Simulation summary

With vdW-DF-cx, we obtain for Hg3Zn3SSe5 [P3m1] a formation energy of -0.4 eV/atom.
Calculations on Cu3Ca2As [R-3m, no. 166] with TM (remark: doubtful: it includes the strain energy of another functional's geometry) yield a formation energy of -0.2 eV/atom.
With mBEEF, we obtain for Sn3S2Se4 [P3m1, no. 156] (remark: doubtful: it includes the strain energy of another functional's geometry) a formation energy of -0.3 eV/atom.
Calculations on ZrCaO3 [R-3c, no. 167] with PBEsol yield a formation energy of -3.4 eV/atom. Experiment gives ZrCaO3 (Pnma) a formation enthalpy of -1776 kJ/mol (powder, 298.15 K, hydrofluoric acid solution calorimetry).
With r2SCAN, we obtain for Ga5InHg2Sr2 [C2, no. 5] a formation energy of -0.4 eV/atom.
Calculations on Ga3Y2 [Cmcm, no. 63] with r2SCAN yield a formation energy of -0.8 eV/atom.
Calculations on PtTe2 [P6_3/mmc, no. 194] with LDA (remark: doubtful: it includes the strain energy of another functional's geometry) yield a formation energy of -0.1 eV/atom. In the lab, PtTe2 (P-3m1) shows a formation enthalpy of -14 kcal/mol (298 K).
With HSE06, we obtain for CoFeReGe [F-43m, no. 216] (remark: doubtful: it includes the strain energy of another functional's geometry) a formation energy of 0.3 eV/atom.
With PBEsol, we obtain for Zn5S3Se2 [Cm, no. 8] a formation energy of -0.7 eV/atom.
With r2SCAN, we obtain for Mn2Ag2NiO6 [R3, no. 146] (remark: doubtful: it includes the strain energy of another functional's geometry) a formation energy of -1.4 eV/atom.
With HSE06, we obtain for Cd4SSe2Te [R3m, no. 160] a formation energy of -0.5 eV/atom.
Calculations on InTlF6 [R-3] with PBEsol yield a formation energy of -2.1 eV/atom.
With PBEsol, we obtain for Rb2NiBr5 [I4mm] a formation energy of -1.2 eV/atom.
With mBEEF, we obtain for Ni2Co2Fe [R3m, no. 160] (remark: doubtful: it includes the strain energy of another functional's geometry) a formation energy of 0.0 eV/atom.
With MACE-MPA-0 (machine-learned potential), we obtain for Al2Rh5U [I4/mmm, no. 139] a formation energy of -0.8 eV/atom.
Calculations on Fe2BC3 [Fmm2, no. 42] with LDA (remark: doubtful: it includes the strain energy of another functional's geometry) yield a formation energy of 0.2 eV/atom.